Simulation summary

Crystal	Space group	Theory	Result	lab value
rock salt ScSe	-	PET-OMat-S (machine-learned potential)	volume 20.6 Å³/atom	volume = 20.09 Å³/atom (diffraction)
Ca3NSb	Pm-3m	MACE-MPA-0 (machine-learned potential)	volume 23.1 Å³/atom	volume = 22.87 Å³/atom (diffraction)
fcc Ca	-	r2SCAN+D4	density of states within about 0.4 eV of the Fermi level 1.049 states/eV per atom	-
trigonal SbAuPdSn	No. 156	DFT (r2SCAN)	formation energy -0.28 eV/atom	-